DFT results

Within rMS-RPBEl, TaMo5 (Cmmm) (+2% biaxial strain in the (001) plane, other dimensions held) is found to have a density of electronic states g(E) within roughly 0.2 eV on either side of the Fermi level of 0.511 states/eV per atom.
Within PBEsol, CsCaLaCl6 (P312, #149) (remark: doubtful) is found to have a hole effective mass (harmonic mean over directions) of 1.861 m_0.
When SrZnO2 (Pnma) is measured, the band gap is 3.95 eV (nanostructure, optical absorption edge). Within PBEsol+D3(BJ)+U, SrZnO2 (R-3m, #166) (at 3 gigapascals) is found to have a computed E_gap of 2.35 eV.
Within r2SCAN, AlTe (Fm-3m, #225) (+1.5% strain along the [001] axis, no transverse cell relaxation) (remark: without LO-TO splitting) is found to have a maximum zone-center phonon frequency (no LO-TO splitting) of 129 cm^-1.
Within r2SCAN, NaHBrI (Pm) is found to have an average Na-site bond length (6 nearest neighbors) of 3.214 Å.
Sr2CoRuFe2Si4 (C222, #21) was studied in r²SCAN+rVV10, where its computed E_gap equals 0.00 eV.
Within PBEsol, WAu5 (Cmmm, #65) (in the WIr5 lattice) is found to have a density of electronic states g(E) within roughly 0.2 eV on either side of the Fermi level of 0.897 states/eV per atom.
Within r²SCANh, TeSe2 (C2/m) (+1% uniaxial strain along [001]) is found to have a computed lowest direct bandgap of 1.206 eV.
Y3FeSb (Pm-3m, #221) was studied in r2SCAN, where its formation energy from the elements equals -0.18 eV/atom.
As measured, unstrained InGaZnO4 (R-3m) has a band gap of 3.27 eV (powder, optical gap). Within RS-DDH, InGaZnO4 (R3m, #160) (ε_biax = +2% in the (0001) plane) is found to have a computed E_gap of 3.34 eV.
Within r2SCAN, SrBi2Al2O7 (R32, #155) is found to have a formation energy from the elements of -2.42 eV/atom.
Cu4Zn2Sn2SeS7 (Pm) was studied in r2SCAN, where its hole effective mass (harmonic mean over directions) equals 0.302 m_0, its maximum zone-centre phonon frequency ω_max of the modelled cell equals 350.5 cm^-1 and its mixing enthalpy with respect to Pmn21 Cu2ZnSnS4 and Pmn21 Cu2ZnSnSe4 equals 2.938 meV/atom.